{"formula": "SSeSn", "sg": "Cc", "case": "-0.8% uniaxial strain along [010]", "xc": "LDA", "electron band mass [m_0]": 0.25}
{"formula": "beta-gallium monosulfide", "case": "+2% biaxial strain in the (0001) plane, other dimensions held", "xc": "HSE06@PBE", "calculated minimum vertical band gap [eV]": 2.002, "measured": "unstrained GaS (P63/mmc): smallest direct gap = 2.79 eV (powder, diffuse reflectance)"}
{"formula": "Ta2PbSiGe4", "sg": "P-42m", "case": "-1% biaxial strain in the (001) plane", "xc": "PBE", "a [Å]": 5.933, "c lattice constant [Å]": 6.036, "calculated density [g cm⁻³]": 6.938, "average nearest-neighbor distance [Å]": 2.516, "d_min(Pb–first shell) [Å]": 2.837, "longest Pb bond length in the first coordination shell [Å]": 2.837}
{"formula": "BaCaHf2O6", "sg": "Amm2", "xc": "PBEsol", "calculated density [g cm⁻³]": 7.569, "average nearest-neighbor distance [Å]": 2.143, "a [Å]": 4.097, "length of lattice vector b [Å]": 8.127, "c lattice constant [Å]": 8.307, "average distance from the Hf site to its 5 nearest neighbors [Å]": 2.051}
{"formula": "AlCo6Nb", "sg": "P4/mmm", "xc": "LDA", "net magnetic moment μ [Bohr magnetons per atom]": 0.15}
{"formula": "Al5GaN8Y2", "sg": "P4/mmm", "case": "on the lattice of Y2Sc5GaN8", "xc": "HSE06+D3(BJ)-ATM", "calculated E_gap [eV]": 1.85}
{"formula": "D022 Al3Mo", "case": "+0.8% uniaxial strain along [110]", "xc": "LDA", "calculated E_gap [eV]": 0.00, "measured": "unstrained Al3Mo (phase not stated): band gap = 0 eV (metallic, no gap)"}
{"formula": "MoN3Zr2", "sg": "P-3m1", "case": "on the lattice of Ti2MoN3", "xc": "PBEsol", "DOS within ~0.2 eV of EF [states/eV per atom]": 0.365}
{"formula": "Cs2IrCl3I3", "sg": "R3m", "xc": "PBEsol", "E_f [eV/atom]": -1.10}
{"formula": "ZrN (zirconium(III) nitride)", "sg": "P6_3/mmc", "case": "-1.6% biaxial strain in the (0001) plane", "xc": "PBEsol", "lowest optical-branch frequency at the BZ center (negative for an imaginary mode) [cm-1]": 187.5}
{"formula": "CSi7", "sg": "P-4m2", "xc": "GFN1-xTB (tight binding)", "Debye temperature from elastic constants [K]": 606.6}
{"formula": "SeTeZn2", "sg": "P3m1", "xc": "PBE+D3(BJ)", "calculated E_gap [eV]": 0.57, "measured": "ZnSe0.5Te0.5 (alloy, F-43m): band gap = 2.12 eV"}
{"formula": "B2 AlPd", "xc": "revPBE", "DOS within ~0.2 eV of EF [states/eV per atom]": 0.315, "average Fermi velocity [10⁵ m/s]": 10.49}
{"formula": "WSe2 (tungsten(IV) selenide)", "case": "2D sheet", "xc": "rSCAN", "electron affinity (EA) [eV]": 3.73}
{"formula": "GeO6Si2", "sg": "C2", "case": "-0.8% uniaxial strain along [001]", "xc": "PBEsol", "a [Å]": 8.681, "length of lattice vector b [Å]": 4.926, "c lattice constant [Å]": 5.478, "calculated density [g cm⁻³]": 3.187, "average nearest-neighbor distance [Å]": 1.649, "d_min(Si–first shell) [Å]": 1.632}
{"formula": "CaZn2P2", "sg": "P-3m1", "case": "+0.75% biaxial strain in the (11-20) plane", "xc": "PBEsol", "calculated minimum vertical band gap [eV]": 0.987}